Y2CoAgSb2 (space group R3m); MACE-MPA-0 (machine-learned potential); formation energy per atom: -0.62 eV atom⁻¹
ordered Zr₀.₅Ti₀.₅O₂(001) (space group P2/c), film 10.2 angstroms in thickness; PBEsol; average nearest-neighbor distance ⟨d_NN⟩: 1.929 Å; extent of the slab's atomic coordinates along the surface normal: 8.616 Å; minimum distance between any two atoms: 1.796 Å
β-silicon nitride(0001), film 5.9 angstroms in thickness; PBEsol; theoretical E_g^dir: 2.168 eV; vs lab value: bulk Si3N4 (γ, spinel, Fd-3m): band gap = 5.05 eV (direct)
hcp Hf (space group P63/mmc), (10-10) surface, 8.3 Å film; r²SCAN (remark: doubtful: it includes the strain energy of another functional's geometry); surface energy σ: 2.08 J m⁻²
GeSiCSn (space group R3m), neutral missing Si atom, supercell size: 28 atoms, reference: pure elements; LDA (remark: doubtful: it includes the strain energy of another functional's geometry); defect formation enthalpy ΔH_f: 2.95 eV
MgAg (space group R-3m), (10-10) surface, 6.1 Å film; PBEsol; average nearest-neighbor distance ⟨d_NN⟩: 2.790 Å; extent of the slab's atomic coordinates along the surface normal: 5.231 Å; minimum distance between any two atoms: 2.757 Å
cesium lead bromide(100) (space group I4/mcm), film 4.0 angstroms in thickness; LDA; E_vac − E_VBM: 5.92 eV; vs lab value: CsPbBr3 (Pnma): ionisation energy = 5.8 eV (film)
GaTe, neutral Ga vacancy (site 3 of 3) in a sheet, 36-atom cell; PBE; E_vac − E_F: 5.07 eV
LiNbO2 (space group P63/mmc); PBE (remark: doubtful: it includes the strain energy of another functional's geometry); formation energy per atom: -2.38 eV atom⁻¹
Tl₂VCS(11-20) (space group P-6m2), film 6.9 angstroms in thickness; LDA; E_vac − E_F: 3.78 eV
intermetallic AuSn (space group Cmcm), neutral missing Au atom, -1.5% biaxial (11-20) strain, 32-atom supercell, Sn-rich conditions; r²SCAN (remark: doubtful: it includes the strain energy of another functional's geometry); defect formation enthalpy ΔH_f: 0.00 eV
ordered Ga₀.₅Al₁.₅O₃ (space group R3); PBE+D3(BJ); theoretical width of the largest electronic gap close to E_F: 4.807 eV; theoretical HOMO-LUMO gap: 4.807 eV; vs lab value: Ga0.5Al1.5O3 (alloy, R-3c): band gap = 7.88 eV (film, XPS energy-loss onset)